Calculated properties

PET-MAD-S 1.6 (machine-learned potential) gives NaTaO3 (sodium tantalate) (R-3, #148) a cell volume per atom of 12.8 A^3/atom. As measured, NaTaO3 (Pnma) has a volume of 11.74 Å³/atom (diffraction). PBEsol predicts that Zn2SnSiO6 (R3, #146) has a cell volume per atom of 10.2 A^3/atom. PBEsol predicts that CuNiSn2 (P-3m1, #164) has a cell volume per atom of 17.6 A^3/atom. CHGNet 0.3.0 (machine-learned potential) predicts that orthorhombic ZnGeN2 (Pna21) (-1.5% uniaxial strain along [010]) has a cell volume per atom of 11.6 A^3/atom. In experiments on unstrained ZnGeN2 (Pna21), the volume is 11.40 Å³/atom (diffraction). RPBE predicts that InGaAsSb (Pmm2, #25) has a cell volume per atom of 31.4 A^3/atom. LDA predicts that ordered AlAs0.25Sb0.75 (Cmmm, #65) has a cell volume per atom of 20.4 A^3/atom. r2SCAN gives ordered ZnS0.5Se0.5 (P3m1, #156) (-0.8% biaxial strain in the (0001) plane) a cell volume per atom of 20.9 A^3/atom. r2SCAN gives TaVN2 (P-6m2) (+2% biaxial strain in the (0001) plane) a cell volume per atom of 10.1 A^3/atom.